Calculated properties

| crystal | space group | case | theory | remark | result | observed |
|---|---|---|---|---|---|---|
| Sr2PaO4 | Pbam | - | r²SCAN+rVV10 | - | formation energy -3.43 eV/atom | - |
| Ba5Sc6O14 | Cmc21 | - | r²SCAN+U ΔSCF, scaled to measurement | - | estimated energy of Ce³⁺'s lowest 4f-5d absorption 3.38 eV | - |
| MnAl3 | P-3m1 | - | r2SCAN | - | bulk modulus 100 GPa | - |
| La2MgNiO6 | R-3 | - | r2SCAN | - | bulk modulus 168 GPa | - |
| MgZn2Te3 | Cc | (33-1)-oriented surface | r²SCAN+rVV10 | - | surface energy 0.44 J/m2 | - |
| Ca2LaIr | Pnma | - | r²SCAN+rVV10 | - | bulk modulus 35 GPa | - |
| K3Pt4Tl4 | I-43m | - | r²SCAN+rVV10 | - | shear modulus 21 GPa; Young's modulus 57 GPa | - |
| MgO | Pm-3m | (110) surface | band alignment in G0W0 (on r²SCAN's bands) | - | ionisation energy by G0W0 at the most stable face 5.85 eV; electron affinity by G0W0 0.27 eV | MgO (Fm-3m): ionisation energy = 6.7 eV (MIES), electron affinity = 1 eV |
| ZrInAl | I41/amd | - | PBEsol | - | formation energy -0.44 eV/atom | - |
| Sc2Ru3Si4 | C2/c | face: (0 0 1) | r²SCAN, with faces that a learned potential relaxed and DFT didn't | - | formation energy of a 5 nm particle, from slabs that a learned potential relaxed and DFT didn't -0.661 eV per atom | - |
| Mg2Si2As3P | C2 | - | HSE06 | - | calculated band gap 1.80 eV | - |
| KCr4O8 | I4/m | - | r2SCAN | - | magnetic moment 0.69 μB/atom | saturation moment per atom = 0.68 μB |
| SrW2O6 | Pnma | - | HSE06 | - | formation energy -2.33 eV/atom | - |
| orthorhombic perovskite CaMnO3 | - | (012)-oriented surface | r2SCAN | - | surface energy 1.58 J/m2 | - |
| Dy2S3 | Pnma | - | HSE06+D3 | 4f moments left out | magnetic moment 0.00 μB/atom | - |
| 2H-NbSe2 | P63/mmc | (0001) surface | r²SCAN+rVV10 | - | surface energy 0.19 J/m2 | - |
| Au3F8 | P21/c | - | r²SCAN+rVV10, for its lowest face | - | surface energy 0.24 J/m²; ionisation energy of the face 8.20 eV | - |
| AlO(HNO3)13(XeF2)16(NO3)2(OH)·H2O | Cm | - | r²SCAN+D4 | - | density 3.27 g/cm³; energy above competing phases 200 meV/atom; states at Fermi level 0.08 per eV per atom | - |
| Y2FeCrO6 | P21/c | - | r2SCAN | - | formation energy -3.01 eV/atom | - |
| Tb(SeO3)Cl | Pnma | (010) surface, against: GaN | band alignment (HSE06, as a correction to r²SCAN+rVV10) | 4f levels left out | barrier for electrons from GaN by HSE06 0.82 eV; barrier for holes from GaN by HSE06 1.91 eV; limiting barrier from GaN by HSE06 0.82 eV | - |
| velikite (Cu2HgSnS4) | - | - | HSE06 | - | calculated band gap 0.69 eV | band gap = 0.83 eV (powder, UV/Vis/NIR diffuse reflectance) |
| V3CAs | Cmcm | (130)-oriented surface | r²SCAN+rVV10 | - | work function 4.35 eV | - |
| corundum-type Tl2O3 | - | - | r2SCAN | - | magnetic moment 0.00 μB/atom | - |
| Cr2B | I4/mcm | - | PBEsol | - | formation energy -0.42 eV/atom | - |
| In3SbS6 | P21/m | (101)-oriented surface, alternate slab termination | r²SCAN+rVV10 | - | surface energy 0.30 J/m2 | - |
| Y8CrV7O32 | I-4 | - | B3LYP | - | formation energy -3.24 eV/atom | - |
| Ni4Al3Si | R3 | - | r2SCAN | - | magnetic moment 0.00 μB/atom | - |
| LaHfSbO6 | P312 | - | r2SCAN | - | density 6.84 g/cm³; energy above competing phases 38 meV/atom; cohesive energy 6.27 eV/atom | - |
| NbTe4 | P4/mcc | - | r2SCAN | - | shear modulus 24 GPa; Young's modulus 61 GPa | - |
| Zn2InBi5 | Cm | (20-1)-oriented surface | RPBE | relaxed again to a volume 9% larger than its try's | adsorption energy of H by RPBE 0.42 eV | - |
| CaLaMgTaO6 | P21 | - | r²SCAN+rVV10, without spin-orbit coupling, over all directions | - | electron effective mass 2.88 m_e | - |
| Rh3Bi2S2 | C2/m | (001)-oriented surface | the study of adsorption in HSE06 (starting from r²SCAN's structures) | - | adsorption energy of H by HSE06 0.27 eV; adsorption energy of CO by HSE06 -0.746 eV; adsorption energy of H less that of CO by HSE06 1.02 eV | - |